Compound	Space group	Case	Functional	Remark	Result	observed
InAlBP$_{3}$	P3m1	As$_{P}$ defect (next to 1 B), 1 in every 27 substituted	r2SCAN-L	-	calculated largest energy gap near the Fermi level 0.277 eV; calculated ε(lowest unoccupied) − ε(highest occupied) 0.277 eV	-
Ruddlesden-Popper barium orthostannate	-	-	PBE0	-	calculated largest energy gap near the Fermi level 5.187 eV; calculated ε(lowest unoccupied) − ε(highest occupied) 5.187 eV	-
bismuth tantalate (BiTaO$_{4}$)	P$\bar{1}$	Ir$_{Ta}$ defect (site 1 of 2), 1 in every 4 substituted	DFT-PBEsol	doubtful: the moment doesn't fit the electron count, so bands are partly filled on this k-mesh	calculated largest energy gap near the Fermi level 1.417 eV; calculated ε(lowest unoccupied) − ε(highest occupied) 0.000 eV	undoped BiTaO4 (P-1): band gap = 3.06 eV (powder, UV-vis diffuse reflectance)
NaFeAlH$_{6}$	P312	V$_{Na}^{0}$ defect, 72-atom supercell	B3PW91	-	calculated largest energy gap near the Fermi level 2.452 eV; calculated ε(lowest unoccupied) − ε(highest occupied) 0.584 eV; net magnetic moment of the simulation cell (spin only) 1 μ_B; maximum site-projected spin moment 0.189 μ_B	-